Within a learned potential, at 300 K with vibrations, on a structure that the potential relaxed and DFT didn't, orthorhombic Mg<sub>2</sub>SiO<sub>4</sub> in Pnma is found to have a finite-temperature volume V at room temperature (MLIP, vibrations included) of 10.35 Å³/atom. When it is measured, the volume is 10.34 Å³/atom (296 K, diffraction).

Within a learned potential, at 300 K with vibrations, on a structure that the potential relaxed and DFT didn't, orthorhombic CoZr<sub>4</sub>N<sub>2</sub> in Cmcm is found to have a finite-temperature volume V at room temperature (MLIP, vibrations included) of 14.88 Å³/atom.